HSE06 gives LiGaO2 [Pna21] (on the r2SCAN structure) a theoretical VBM–CBM gap of 5.08 eV. As measured, it has an optical gap of 5.6 eV (at an unstated temperature, on a sample made by ion exchange).